Computed values

When a neutral Sb vacancy in NiSb2 (Pnnm) (24-atom cell, Ni-rich) is calculated with r2SCAN, the energy of formation is 1.61 eV.
When the (11-20) surface of Cd2Zn2S3Te (P3m1) (4.0 Å film) is calculated with PBEsol, the average nearest-neighbor distance is 2.337 Å, the film thickness (nucleus to nucleus) is 3.262 Å and the smallest interatomic separation is 2.240 Å.
When the (11-20) surface of PbSnO2 (R3m) (7.6 Å film) is calculated with PBE, the computed minimum direct energy gap is 1.415 eV.
We ran PBEsol on PbCdSSe (R3m) and found that its lattice parameter a is 4.091 Å, its c-axis lattice parameter is 22.95 Å, its theoretical density is 6.449 g/cc, its average nearest-neighbor distance is 2.646 Å and its smallest interatomic separation is 2.547 Å.
When ordered In$_{0.6}$Al$_{0.2}$Ga$_{0.2}$As (Cm, no. 8) is calculated with PBE (remark: doubtful: it includes the strain energy of another functional's geometry), the E$_{f}$ is -0.28 eV atom⁻¹.
When AgAuCd$_{2}$Sb$_{2}$ (P$\bar{4}$m2, no. 115) is calculated with SCAN, the computed band gap is 0.00 eV.
We ran PBEsol on a neutral Se-site vacancy (V$_\text{Se}$) (site 2 of 2) in a sheet of Ga$_{6}$Se$_{3}$Te$_{2}$S (36-atom simulation cell, with respect to the elemental phases) and found that its energy of formation is 2.89 eV.
We ran PBE on substitutional C on the N site (C$_\text{N}$) (site 3 of 8) in ordered Ga$_{0.5}$Al$_{0.5}$N (Pm, no. 6) (12.5% C-doped) and found that its computed max. energy gap near E$_{F}$ is 1.471 eV and its computed gap between the highest occupied and lowest unoccupied levels is 0.000 eV.
We ran WC on the (10$\bar{1}$0) facet of NaSrAs (P$\bar{6}$2m, no. 189) (slab thickness = 20.2 Å) and found that its EA is 1.46 eV.
When In$_{4}$N$_{3}$Br$_{2}$Cl (Cm, no. 8) is calculated with revPBE (remark: doubtful: it includes the strain energy of another functional's geometry), the energy relative to the composition-weighted average of In$_{4}$N$_{3}$Cl$_{3}$ and In$_{4}$N$_{3}$Br$_{3}$ in their Cm forms is 1.131 meV atom⁻¹.
When the (100) facet of tetragonal hafnia (slab thickness = 8.9 Å) is calculated with PBEsol, the ionisation energy is 5.12 eV.
We ran rev-vdW-DF2 on the (100) surface of BaCdSbF (P4/nmm) (9.3 Å film) (remark: doubtful: it includes the strain energy of another functional's geometry) and found that its surface formation energy is 0.61 J/m2.
When the (11$\bar{2}$0) facet of PtSeTe (P3m1, no. 156) (slab thickness = 9.8 Å) is calculated with PET-OMAD-S (machine-learned potential), the surface formation energy is 0.97 J/m2.
We ran LDA on LiSc$_{2}$Ga$_{2}$ (P4/mbm, no. 127) and found that its DOS near E$_{F}$ (about ±0.2 eV) is 0.764 states/eV per atom.
When the (100) facet of Zr$_{3}$Ga$_{2}$ (P4/mbm, no. 127) (slab thickness = 14.5 Å) is calculated with PBEsol, the workfunction is 3.74 eV.
We ran PBE on WMo$_{2}$N$_{3}$ (P$\bar{6}$m2, no. 187) and found that its computed band gap is 0.00 eV.
We ran r²SCAN+D3(BJ)-ATM on MgZnSnO$_{4}$ (Imma, no. 74) and found that its v$_{t}$ (polycrystal) is 3.310 km s⁻¹ and its Debye temperature Θ$_{D}$ from the average sound velocity is 492.5 K.
We ran EAM (force field) on the (10-10) surface of MoAl5 (P6322) (12.8 Å film) and found that its surface formation energy is 1.33 J/m2.
When substitutional As on the Te site (As$_\text{Te}$) (site 1 of 4) in WSTe (P3m1, no. 156) (1 of 12 replaced) is calculated with PBE+D3(BJ), the substitution energy E$_{sub}$ is 0.30 eV.
When the (0001) facet of α-quartz silica (slab thickness = 7.3 Å) is calculated with RPBE, the EA is 4.67 eV. Experimentally, SiO2 (amorphous) has an electron affinity of 0.9 eV (300 K, approximate).
We ran r2SCAN on In substituting for Pb in Ag5Pb2O6 (P-31m) (16.7% In) and found that its DOS near E$_{F}$ (about ±0.4 eV) is 0.078 states/eV per atom.
We ran PBEsol on a neutral S-site vacancy (V$_\text{S}$) in a sheet of tungsten disulfide (WS$_{2}$) (supercell size: 36 atoms) and found that its ionisation energy is 5.72 eV.
We ran PBE on TlIn$_{3}$SbBi$_{3}$ (Amm2, no. 38) and found that its DOS near E$_{F}$ (about ±0.4 eV) is 0.418 states/eV per atom.
We ran PBE on rock-salt ytterbium monosulfide and found that its atomic volume is 21.7 Å³ per atom. In experiments on it, the volume is 22.87 Å³/atom (diffraction).